With BLYP, we obtain for Sn4PtIr3Mn4 [P-43m] (all spins aligned parallel) a largest on-site spin moment of 3.422 μ_B, a mean density of states in a window of roughly ±0.4 eV centred on EF of 0.786 states/eV per atom and a spin polarisation of the electronic states near the Fermi level of -37.01 %.
Calculations on O [P42/mnm] (at 4.5 GPa) with r²SCAN+D3(BJ) yield a largest on-site spin moment of 0.657 μ_B.
With mTASK, we obtain for MnSnCl6 [P312] (on the lattice of MgSnCl6) a largest on-site spin moment of 4.652 μ_B.
Calculations on CsMnVF6 [P312] with r2SCAN meta-GGA yield a largest on-site spin moment of 4.602 μ_B.
With HSE06 hybrid DFT, we obtain for SnMnNa2O4 [P2/m] (↑↓↑↓ spin stacking of (001) planes) a largest on-site spin moment of 4.566 μ_B.
With HSE06 hybrid DFT, we obtain for BaMgMnO4 [I4mm] a largest on-site spin moment of 2.876 μ_B.
Calculations on Co2Pt2NiAl5 [Amm2] (+2.4% uniaxial strain along [010], other dimensions held) with r2SCAN meta-GGA (remark: doubtful) yield a largest on-site spin moment of 1.058 μ_B.
Calculations on NiO [Fm-3m] (spins alternating (001) planes) with HSEsol yield a largest on-site spin moment of 1.715 μ_B. Experiment gives NiO (rock salt, Fm-3m) an ordered moment of 2 μB (for Ni).
Calculations on monoclinic WNiO4 (at a pressure of 8 GPa) with PBEsol+U yield a largest on-site spin moment of 1.720 μ_B. As measured, WNiO4 (P2/c) at ambient pressure has an ordered moment of 2.25 μB (single crystal, for Ni, single-crystal neutron diffraction).
Calculations on CuYF6 [R-3m] with HSE06 hybrid DFT yield a largest on-site spin moment of 1.211 μ_B.
Calculations on C4H12Br4FeAs [F-43m] with r2SCAN meta-GGA yield a largest on-site spin moment of 3.837 μ_B.
With HSE06 hybrid DFT, we obtain for TlNiAlF6 [P312] (+3.6% biaxial strain in the (0001) plane) a largest on-site spin moment of 1.808 μ_B, a total energy per atom referenced to zero strain of 12.73 meV/atom and a mean in-plane normal stress in the tension-positive convention of 3.858 GPa.